Simulation summary

- Zr6Ge2N in P-31m: HSE cell volume per atom 20.3 Å³/atom
- HfNi2Si2 in I4/mmm, -1.5% uniaxial strain along [100]: GGA-PBEsol cell volume per atom 13.2 Å³/atom
- trigonal lead tin selenide (Pb5SnSe6) in P-3m1, (11-20)-plane biaxial strain: +2%: GFN1-xTB (tight binding) cell volume per atom 25.9 Å³/atom
- Rb3KZn2Pb2 in Pm, -2.25% biaxial strain in the (001) plane: r²SCAN cell volume per atom 39.0 Å³/atom
- Ta3MoCo2Cu2 in P4mm: EAM (force field) (remark: doubtful: it relaxed to a cell whose proportions differ from the given one's by over 8%) cell volume per atom 14.5 Å³/atom
- monoclinic sodium lithium yttrium sulfide (NaLi2Y3S6) in C2/m: GGA-PBEsol cell volume per atom 20.5 Å³/atom
- tetragonal MnCoAl2 intermetallic in P4/mmm: HSE (remark: doubtful) cell volume per atom 13.5 Å³/atom
- Ag4Tl4S6TeSe in P1: GGA-PBEsol cell volume per atom 26.3 Å³/atom
- Ba2Ru2O7 in Fd-3m: PET-OMat-S (machine-learned potential) cell volume per atom 14.4 Å³/atom
- orthorhombic Al2CoSO8 in Cmmm: r²SCAN cell volume per atom 8.4 Å³/atom
- tetragonal Ti5Ni3 intermetallic in P4/mmm: GGA-PBEsol cell volume per atom 13.9 Å³/atom
- L10 PtCo, (001)-plane biaxial strain: +3%: MACE-MPA-0 (machine-learned potential) cell volume per atom 13.8 Å³/atom; vs lab value: unstrained PtCo (P4/mmm): volume 13.34 Å³/atom (diffraction)
- tetragonal Mg8Ag6AlIn intermetallic in I4/mmm: HSE cell volume per atom 19.1 Å³/atom
- SrSi2-type barium disilicide: HSE cell volume per atom 25.2 Å³/atom; vs lab value: BaSi2 (P-3m1): volume 25.20 Å³/atom (diffraction)
- trigonal molybdenum chromium aluminum carbide (MoCr3Al2C2) in P3m1: PET-OMat-S (machine-learned potential) cell volume per atom 11.7 Å³/atom
- C12H4I4O2S4 in P-1, at 4.5 GPa: PET-MAD-S 1.6+D3(BJ) (machine-learned potential) cell volume per atom 14.2 Å³/atom; vs lab value: C12H4I4O2S4 (P-1) at ambient pressure: volume 17.76 Å³/atom (300 K, diffraction)